{"formula": "ordered Si₀.₅Ge₀.₅C", "sg": "P4̄m2", "xc": "WC", "calculated band gap [eV]": 1.5}
{"formula": "HfNbO₄", "sg": "Pmmn", "xc": "PBE", "calculated band gap [eV]": 0.0}
{"formula": "SbAsO₄", "sg": "P2₁/m", "case": "nanosheet, 2 layers", "xc": "PBEsol+D3(BJ)", "calculated band gap [eV]": 3.4}
{"formula": "GaCl2", "sg": "Pnna", "case": "(001) surface, 4.7 Å film", "xc": "PBEsol", "calculated band gap [eV]": 4.0}
{"formula": "hexagonal FeGe", "sg": "P6/mmm", "case": "(101̄0)-oriented surface, 15.6 Å film", "xc": "r²SCAN", "calculated band gap [eV]": 0.0, "expt.": "bulk FeGe (hexagonal kagome (CoSn type), P6/mmm): band gap 0 eV (metallic, no gap)"}
{"formula": "YScO3", "sg": "P3m1", "xc": "HSEsol", "calculated band gap [eV]": 5.2, "expt.": "YScO3 (amorphous): band gap 6.0 eV (film)"}
{"formula": "ordered Sn₀.₆Ge₀.₄", "sg": "P4/mbm", "case": "(100)-oriented surface, 8.0 Å film", "xc": "PBE", "calculated band gap [eV]": 0.0}
{"formula": "Al2PAs", "sg": "P3m1", "case": "(11-20) surface, 7.9 Å film", "xc": "PBE", "calculated band gap [eV]": 1.8}
{"formula": "ordered Cs₂Sn₀.₅Ge₀.₅I₃.₅Cl₂.₅", "sg": "P1", "xc": "PBEsol", "calculated band gap [eV]": 0.4}
{"formula": "WSeS", "sg": "C2/m", "case": "sheet, 3 layers", "xc": "PBE+D3(BJ)", "calculated band gap [eV]": 1.1, "expt.": "WSeS (P3m1): optical gap 1.9 eV (film, 1 layer, 0 K, photoluminescence)"}
{"formula": "Mg2SSe", "sg": "R-3m", "case": "(11-20) surface, 5.6 Å film", "xc": "HSE06@PBE", "calculated band gap [eV]": 1.4}
{"formula": "NaCl-type NaH", "case": "(001)-oriented surface, 7.2 Å film", "xc": "rSCAN", "calculated band gap [eV]": 3.6}
{"formula": "ordered Sn₀.₂₅Ge₀.₇₅", "sg": "C2/m", "case": "(001)-oriented surface, 21.5 Å film, hydrogen-capped", "xc": "PBEsol", "calculated band gap [eV]": 0.0}
{"formula": "PdPt₃Se₄S₄", "sg": "P1̄", "xc": "PBEsol", "calculated band gap [eV]": 0.6}
{"formula": "B1 CsI", "case": "(110)-oriented surface, 8.3 Å film", "xc": "PBEsol", "calculated band gap [eV]": 3.3, "expt.": "bulk CsI (Pm-3m): band gap 6.4 eV (host lattice of activated phosphor)"}
{"formula": "SnBiSbTe₄", "sg": "R3m", "case": "nanosheet, 2 layers", "xc": "HSE06", "calculated band gap [eV]": 0.7}
{"formula": "ordered Sc₀.₅Al₀.₅N", "sg": "P3m1", "case": "(112̄0)-oriented surface, 10.0 Å film", "xc": "HSE06", "calculated band gap [eV]": 3.2}
{"formula": "Bi4Sb2Te7S2", "case": "sheet", "xc": "HSE06@PBE", "calculated band gap [eV]": 1.1}
{"formula": "K₂RbCl₃", "sg": "I4/mmm", "case": "(110)-oriented surface, 12.7 Å film", "xc": "PBE+D3", "calculated band gap [eV]": 5.0}
{"formula": "ordered Mg₀.₄Cd₀.₄Hg₀.₂Te₀.₂Se₀.₈", "sg": "C2", "case": "(100)-oriented surface, 19.4 Å film", "xc": "HSE06@PBE", "remark": "doubtful: the cells may differ in a second way, such as a distortion that only some of them made, so their differences needn't come from the stated change", "calculated band gap [eV]": 1.7}
{"formula": "w-BN", "sg": "P63mc", "case": "(10-10) surface, 11.0 Å film", "xc": "PBEsol", "calculated band gap [eV]": 3.8, "expt.": "bulk BN (h-BN, P63/mmc): band gap 6.1 eV"}
{"formula": "wurtzite CdS", "sg": "P6₃mc", "xc": "PBE0@PBE", "calculated band gap [eV]": 2.7, "expt.": "band gap 2.4 eV (295 K)"}
{"formula": "MgSn₅O₆", "sg": "Cm", "xc": "HSE03", "calculated band gap [eV]": 1.2}
{"formula": "GeSb₂SeTe₃", "sg": "R3m", "xc": "HSE06", "calculated band gap [eV]": 0.6}